DFT-PBEsol predicts that indium aluminum antimonide (InAlSb2) in #160 (remark: without LO-TO splitting) has a highest-frequency Γ mode without LO–TO splitting of 307 cm-1.
EAM (force field) gives Ag2CuAl in P3m1 (remark: without LO-TO splitting) a highest-frequency Γ mode without LO–TO splitting of 258 cm-1.
DFT-PBEsol predicts that indium aluminum phosphide (InAlP2) in #115 (-1.2% uniaxial strain along [100]) (remark: without LO-TO splitting) has a highest-frequency Γ mode without LO–TO splitting of 418 cm-1.
DFT-PBE predicts that intermetallic MoCu in #123 (remark: without LO-TO splitting) has a highest-frequency Γ mode without LO–TO splitting of 246 cm-1.
PET-OMat-S (machine-learned potential) predicts that omega-Ti (at 8 GPa) (remark: without LO-TO splitting) has a highest-frequency Γ mode without LO–TO splitting of 231 cm-1.
DFT-PBEsol gives zinc-blende InP in #216 (+2% uniaxial strain along [111]) (remark: without LO-TO splitting) a highest-frequency Γ mode without LO–TO splitting of 293 cm-1. When InP (F-43m) is measured, the highest zone-centre phonon is 304 cm⁻¹ (at room temperature, by Raman scattering, on a single crystal).
DFT-PBEsol gives tungsten ruthenium nitride (WRuN) in #129 (remark: without LO-TO splitting) a highest-frequency Γ mode without LO–TO splitting of 640 cm-1.
DFT-PBEsol gives hexagonal La2O3 (-1% uniaxial strain along [11-20]) (remark: without LO-TO splitting) a highest-frequency Γ mode without LO–TO splitting of 440 cm-1. Measurements on unstrained La2O3 (P-3m1) find a highest zone-centre phonon of 408 cm⁻¹ (single crystal, Raman spectroscopy).
DFT-PBEsol predicts that WC-type NNb (+2% biaxial strain in the (11-20) plane, other dimensions held) (remark: without LO-TO splitting) has a highest-frequency Γ mode without LO–TO splitting of 494 cm-1.
DFT-r2SCAN predicts that LaCu2 in P6/mmm (at 2.5 GPa) (remark: without LO-TO splitting) has a highest-frequency Γ mode without LO–TO splitting of 191 cm-1.
PET-OMat-S (machine-learned potential) gives magnesium tin nitride (MgSnN2) in #166 (remark: without LO-TO splitting) a highest-frequency Γ mode without LO–TO splitting of 566 cm-1.
DFT-PBEsol predicts that C15 ZrV2 in Fd-3m (remark: without LO-TO splitting) has a highest-frequency Γ mode without LO–TO splitting of 256 cm-1.
PET-OMAD-S (machine-learned potential) gives AuCu3-type In3Y (remark: without LO-TO splitting) a highest-frequency Γ mode without LO–TO splitting of 163 cm-1.
DFT-PBEsol predicts that magnesium zinc oxide (MgZnO2) in #187 (+2% biaxial strain in the (0001) plane) (remark: without LO-TO splitting) has a highest-frequency Γ mode without LO–TO splitting of 509 cm-1.
DFT-r2SCAN predicts that zirconium tantalum niobium nitride (ZrTaNb2N4) in #187 (remark: without LO-TO splitting) has a highest-frequency Γ mode without LO–TO splitting of 657 cm-1.
PET-OMAD-S (machine-learned potential) gives ZrCoAs in F-43m (remark: without LO-TO splitting) a highest-frequency Γ mode without LO–TO splitting of 251 cm-1.
DFT-PBEsol gives B2 NiAl in Pm-3m (remark: without LO-TO splitting) a highest-frequency Γ mode without LO–TO splitting of 303 cm-1.
DFT-PBEsol predicts that LiBSiO4 in I-4 (at 5 GPa) (remark: without LO-TO splitting) has a highest-frequency Γ mode without LO–TO splitting of 985 cm-1.
MACE-MPA-0 (machine-learned potential) gives CMoN2Nb2 in #187 (remark: without LO-TO splitting) a highest-frequency Γ mode without LO–TO splitting of 602 cm-1.
DFT-PBEsol gives CHfNTa in #123 (on the lattice of TiTaCN) (remark: without LO-TO splitting) a highest-frequency Γ mode without LO–TO splitting of 710 cm-1.
DFT-PBEsol gives hexagonal B2V (remark: without LO-TO splitting) a highest-frequency Γ mode without LO–TO splitting of 945 cm-1.
DFT (LDA) gives lithium barium arsenide (LiBaAs) in #194 (remark: without LO-TO splitting) a highest-frequency Γ mode without LO–TO splitting of 351 cm-1.
PET-MAD-S 1.6 (machine-learned potential) gives hafnium niobium nitride (HfNb3N4) in #187 (remark: without LO-TO splitting) a highest-frequency Γ mode without LO–TO splitting of 680 cm-1.
DFT-PBEsol gives intermetallic TaAl2 in #139 (remark: without LO-TO splitting) a highest-frequency Γ mode without LO–TO splitting of 303 cm-1.